First-principles data

[HSE06 hybrid DFT] rhombohedral InNaO₂ (R3̄m): computed direct band gap = 3.67 eV [lab value: band gap 3.9 eV (powder)]
[HSE06 hybrid DFT] NaBaP3O9 (P-1): computed direct band gap = 7.51 eV
[HSE06 hybrid DFT] KPt2S3 (R-3m): computed direct band gap = 2.12 eV, computed band gap with SOC = 2.03 eV
[HSE06 hybrid DFT] K2SnO3 (Pnma): computed direct band gap = 3.93 eV
[HSE06 hybrid DFT] orthorhombic Ti₂Ca₃O₇ (Cmc2₁): computed direct band gap = 4.16 eV, calculated density = 3.83 g/cc, formation energy with respect to competing phases = 25 meV/atom [lab value: band gap 3.94 eV (single crystal, 300 K, optical absorption), density 3.75 g/cm³ (annealed at 1200 C)]
[HSE06 hybrid DFT] rhombohedral Sr₂NCl (R3̄m): computed direct band gap = 2.92 eV
[HSE06 hybrid DFT] tetragonal LiKTe (P4/nmm): computed direct band gap = 3.28 eV, computed band gap with SOC = 3.01 eV
[HSE06 hybrid DFT] AlN: computed direct band gap = 5.65 eV [lab value: band gap 6.2 eV (wurtzite, 298 K)]
[r²SCANh] monoclinic Ni₅O₆ (C2/m): computed direct band gap = 1.41 eV, calculated density = 6.22 g/cc, formation energy with respect to competing phases = 52 meV/atom
[HSE06 hybrid DFT] tetragonal HfGa₂MgN₄ (I4̄2m): computed direct band gap = 4.11 eV, computed band gap with SOC = 3.43 eV
[r2SCAN meta-GGA] monoclinic IrSnTe (P2₁/c): computed direct band gap = 0.92 eV
[HSE06 hybrid DFT] tetragonal Sc₂Ba₃O₆ (I4/mmm): computed direct band gap = 3.42 eV